DFT results

Zn4SSeTe2 (Cm, No. 8), -3% [010] uniaxial strain / r²SCAN (remark: without LO-TO splitting) / ω_max(Γ): 299 cm-1
RuPtW (P4/nmm, No. 129) / r²SCAN (remark: without LO-TO splitting) / ω_max(Γ): 282 cm-1
SnNa2F6 (P-31m, No. 162) / r²SCAN (remark: without LO-TO splitting) / ω_max(Γ): 572 cm-1
CrVO4-type InPO4 / r²SCAN (remark: without LO-TO splitting) / ω_max(Γ): 1167 cm-1
Hg2ZnCdSTe3 (Amm2, No. 38), -0.8% (001) biaxial strain / GGA-PBEsol (remark: without LO-TO splitting) / ω_max(Γ): 233 cm-1
Ta2C (R-3m, No. 166) / GGA-PBEsol (remark: without LO-TO splitting) / ω_max(Γ): 687 cm-1
Sn3SiO8 (C2/m, No. 12) / GGA-PBEsol (remark: without LO-TO splitting) / ω_max(Γ): 775 cm-1
RhAg2CsCl6 (R-3, No. 148) / GGA-PBEsol (remark: without LO-TO splitting) / ω_max(Γ): 323 cm-1
Ga2ZnZr (P4/mmm, No. 123), at 1.5 GPa / HSE (remark: without LO-TO splitting) / ω_max(Γ): 246 cm-1
Sc2GeN (P63/mmc) / MACE-MPA-0 (machine-learned potential) (remark: without LO-TO splitting) / ω_max(Γ): 414 cm-1
RbAgZnS2 (C2/c) / GGA-PBEsol (remark: without LO-TO splitting) / ω_max(Γ): 335 cm-1
Sn3SSe5 (R3, No. 146) / r²SCAN+D3(BJ) (remark: without LO-TO splitting) / ω_max(Γ): 293 cm-1
ZnBeTe2 (Pmn21, No. 31), +1.2% [001] uniaxial strain / r²SCAN (remark: without LO-TO splitting) / ω_max(Γ): 477 cm-1
MgZnCaBa (F-43m, No. 216) / GGA-PBEsol (remark: without LO-TO splitting) / ω_max(Γ): 176 cm-1
GaInS2 (R3m, No. 160) / HSE06+D3(BJ) (remark: without LO-TO splitting) / ω_max(Γ): 350 cm-1
SrPdH4 (Immm), +1.5% shear strain between [001] and [100] / HSEsol (remark: without LO-TO splitting) / ω_max(Γ): 1989 cm-1
Pd7Te (Fm-3m, No. 225) / PET-MAD-S 1.6 (machine-learned potential) (remark: without LO-TO splitting) / ω_max(Γ): 205 cm-1
CaCuO2 (P4/mmm), +2% uniaxial strain along [100], other dimensions held / SevenNet-0 (machine-learned potential) (remark: without LO-TO splitting) / ω_max(Γ): 535 cm-1 [lab value: CaCuO2 (infinite-layer, P4/mmm): highest zone-centre phonon = 573 cm⁻¹ (film, 300 K, infrared reflectivity)]
SrRuTeO6 (P312), -1.6% uniaxial strain along [0001] / MACE-MPA-0+D3(BJ) (machine-learned potential) (remark: without LO-TO splitting) / ω_max(Γ): 605 cm-1
Ni4PdCo (Cmmm, No. 65), +2.25% (001) biaxial strain / EAM (force field) (remark: without LO-TO splitting) / ω_max(Γ): 288 cm-1
InPdTi6 (Pm-3, No. 200) / r²SCAN (remark: without LO-TO splitting) / ω_max(Γ): 316 cm-1
CuCa2O3 (Immm, No. 71), -2% (100) biaxial strain / CHGNet 0.3.0 (machine-learned potential) (remark: without LO-TO splitting) / ω_max(Γ): 672 cm-1 [lab value: unstrained CuCa2O3 (Immm): highest zone-centre phonon = 670 cm⁻¹ (powder, FTIR transmission)]
Zn7S3Te4 (Imm2, No. 44), under +4.5% shear between [001] and [100] / HSE (remark: without LO-TO splitting) / ω_max(Γ): 320 cm-1
MgGeAs2 (I-42d, No. 122) / PET-MAD-S 1.6 (machine-learned potential) (remark: without LO-TO splitting) / ω_max(Γ): 292 cm-1